We ran r2SCAN on In₇P₅Sb₂ (No. 160) and found that its calculated electronic band gap is 0.00 eV.
We ran HSE06 on cadmium gallium oxide (No. 74) and found that its calculated electronic band gap is 2.46 eV. As measured, CdGa2O4 (Fd-3m) has a band gap of 3.5 eV (powder, diffuse reflectance).
When LuSc₃Ti₂Co₆ (No. 8) is calculated with PBEsol+DMFT, the calculated electronic band gap is 0.00 eV.
When Lu₃Zr₂N₄ (No. 164) is calculated with r2SCAN, the calculated electronic band gap is 0.00 eV.
We ran DD-RSH-CAM on hexagonal cadmium(II) selenide (-0.5% biaxial strain in the (11-20) plane) and found that its calculated electronic band gap is 1.72 eV. In experiments on unstrained CdSe (hexagonal, P63mc), the band gap is 1.75 eV.
We ran r2SCAN0 on Li₂SnN₂ (No. 164) and found that its calculated electronic band gap is 4.25 eV.
We ran HSE06 on ZrNbCN (Pmma) and found that its calculated electronic band gap is 0.00 eV.
We ran optB88-vdW on Y₂In₂AlN₅ (No. 166) and found that its calculated electronic band gap is 1.47 eV.
We ran DD-RSH-CAM on MgCdZn2Te4 (Cm) and found that its calculated electronic band gap is 2.46 eV.
We ran HSE06 on NaSr₂AcTe₄ (No. 10) and found that its calculated electronic band gap is 1.87 eV.
When YLiAu4 (R3m) (on the lattice of YPdAu4) is calculated with HSEsol, the calculated electronic band gap is 0.00 eV.
We ran HSE12 on ZrW₂S₅Se (No. 8) (at 1.5 GPa) and found that its calculated electronic band gap is 0.00 eV.
We ran evGW0@r2SCAN on MgAgCl₃ (No. 162) and found that its calculated electronic band gap is 5.76 eV.
We ran evGW0@PBEsol on perovskite lanthanum scandium oxide (+0.8% biaxial strain in the (001) plane) and found that its calculated electronic band gap is 7.17 eV. Experiment gives unstrained LaScO3 (Pnma) a band gap of 6.0 eV (onset of optical conductivity).
We ran PBEsol on BaRh₃Ga₂ (No. 191) and found that its calculated electronic band gap is 0.00 eV.
When ordered MgSe₀.₅Te₀.₅ (No. 160) (-2.4% biaxial strain in the (0001) plane) is calculated with v2-sregTM, the calculated electronic band gap is 2.06 eV.
When Hf2AgNi (Amm2) is calculated with HSE06, the calculated electronic band gap is 0.00 eV.
We ran HSEsol on ZrPdNiGa (No. 216) (on the lattice of ZrPdNiSn) and found that its calculated electronic band gap is 0.00 eV.
When Co₂VSi₃ (No. 115) is calculated with r2SCAN+rVV10, the calculated electronic band gap is 0.00 eV.
We ran AM05 on VTiSiC₃ (No. 156) and found that its calculated electronic band gap is 0.00 eV.
When AgCdAsO₄ (No. 82) (on the lattice of AgZnAsO4) is calculated with HSE06, the calculated electronic band gap is 2.28 eV.
We ran r2SCAN on Ag2VPO6 (C2/m) (at 6 GPa) and found that its calculated electronic band gap is 1.92 eV.
We ran DSH on B3 magnesium telluride (-0.8% biaxial strain in the (001) plane) and found that its calculated electronic band gap is 3.74 eV. In the lab, unstrained MgTe (F-43m) shows a band gap of 3.6 eV.
We ran HSE06 on Mg₆HgO₇ (No. 166) and found that its calculated electronic band gap is 2.67 eV.